DFT results

When Ge$_2$SnTe$_4$ in C2/m, #12 is calculated with hybrid DFT (HSE06) (remark: doubtful: it includes the strain energy of another functional's geometry), the formation energy per atom is -0.06 eV per atom. When KIO$_2$F$_2$ in Pca2$_1$, #29 is calculated with r2SCAN+D4, the formation energy per atom is -1.63 eV per atom. Experiment gives it a formation enthalpy of -876.6 kJ/mol (single crystal, 298 K). We ran PET-OMat-S (machine-learned potential) on InIr$_2$U$_2$ in P4/mbm, #127 and found that its formation energy per atom is -0.47 eV per atom. We ran DFT (r2SCAN) on RuNb$_5$ in Cmmm, #65 and found that its formation energy per atom is -0.18 eV per atom. When ordered In$_{0.6}$Ga$_{0.4}$Te in I4/mmm, #139 is calculated with PET-OMAD-S (machine-learned potential), the formation energy per atom is -0.25 eV per atom. When Lu2NbVO8 in I-4m2 is calculated with DFT (LDA), the formation energy per atom is -3.35 eV per atom. We ran SevenNet-l3i5 (machine-learned potential) on BaSe$_2$S in P$\bar{4}$2$_1$m, #113 and found that its formation energy per atom is -1.01 eV per atom. We ran r2SCAN+D3(BJ) on BaSbSe$_2$F in P2$_1$/c, #14 and found that its formation energy per atom is -1.94 eV per atom. When In$_2$Cd$_3$Rh$_6$Mn in Cmmm, #65 is calculated with DFT (r2SCAN), the formation energy per atom is -0.31 eV per atom. When PbCd7S8 in Amm2 is calculated with r2SCAN+rVV10 (remark: doubtful: it includes the strain energy of another functional's geometry), the formation energy per atom is -0.74 eV per atom. When SrLi$_2$Se$_2$ in P$\bar{3}$m1, #164 is calculated with DFT-PBEsol, the formation energy per atom is -1.58 eV per atom. We ran DFT (r2SCAN) on Sn$_2$Au$_5$Sb$_2$ in C2/m, #12 and found that its formation energy per atom is 0.02 eV per atom. We ran DFT-PBEsol on MgCd4Se2Te3 in Cm and found that its formation energy per atom is -0.55 eV per atom. When Al$_3$Co$_{20}$B$_6$ in Fm$\bar{3}$m, #225 is calculated with hybrid DFT (HSE06) (remark: doubtful: it includes the strain energy of another functional's geometry), the formation energy per atom is -0.15 eV per atom. We ran DFT (LDA) on SnHg3S4 in P-43m and found that its formation energy per atom is -0.22 eV per atom. When WNb$_2$B$_6$ in R$\bar{3}$m, #166 is calculated with PET-OMAD-S (machine-learned potential), the formation energy per atom is -0.57 eV per atom. When Y2NiZn in Fm-3m is calculated with DFT (LDA) (remark: doubtful: it includes the strain energy of another functional's geometry), the formation energy per atom is -0.33 eV per atom. We ran DFT (r2SCAN) on Al$_5$Ru in I4/mcm, #140 and found that its formation energy per atom is -0.35 eV per atom. When GaPt$_2$Sc$_2$ in Immm, #71 is calculated with r2SCAN+SOC (remark: doubtful: it includes the strain energy of another functional's geometry), the formation energy per atom is -1.15 eV per atom. When IrRuCaSi$_2$ in I$\bar{4}$m2, #119 is calculated with hybrid DFT (HSE06) (remark: doubtful: it includes the strain energy of another functional's geometry), the formation energy per atom is -0.97 eV per atom. We ran vdW-DF-cx on delta′-SrSiO$_3$ (remark: doubtful: it includes the strain energy of another functional's geometry) and found that its formation energy per atom is -3.21 eV per atom. In experiments on SrSiO3 (C2/c), the formation enthalpy is -1633.9 kJ/mol (298 K). We ran SOGGA11 on Ga$_4$Zn$_4$YLa in Cmmm, #65 and found that its formation energy per atom is -0.47 eV per atom. When D024 ZrPd3 in P63/mmc is calculated with DFT (r2SCAN), the formation energy per atom is -0.86 eV per atom. Experimentally, ZrPd3 (P63/mmc) has a formation enthalpy of -338 kJ/mol. When HgCd$_5$O$_6$ in C2/m, #12 is calculated with r2SCAN+D4 (remark: doubtful: it includes the strain energy of another functional's geometry), the formation energy per atom is -1.13 eV per atom. When Ga$_6$N$_2$As$_3$Sb in Pmm2, #25 is calculated with DFT (r2SCAN), the formation energy per atom is -0.23 eV per atom. When PtIn5 in P21/m is calculated with DFT-PBEsol, the formation energy per atom is -0.19 eV per atom. When In$_8$Pd$_2$Ce in C2/m, #12 is calculated with hybrid DFT (HSE06) (remark: doubtful: it includes the strain energy of another functional's geometry), the formation energy per atom is -0.41 eV per atom. When YLu7C3N in Cm is calculated with DFT (r2SCAN), the formation energy per atom is -0.73 eV per atom. We ran BEEF-vdW on Ga$_4$V in Im$\bar{3}$m, #229 (remark: doubtful: it includes the strain energy of another functional's geometry) and found that its formation energy per atom is -0.07 eV per atom. We ran DFT-PBEsol on AlRh$_2$Ta in I4/mmm, #139 and found that its formation energy per atom is -0.75 eV per atom. When an atomically thin sheet of SnTaZr$_2$Se$_8$ in Pm, #6 (layer count 1) is calculated with rVV10, the formation energy per atom is -0.79 eV per atom. We ran DFT (r2SCAN) on LuZnSn2 in P4/nmm and found that its formation energy per atom is -0.38 eV per atom.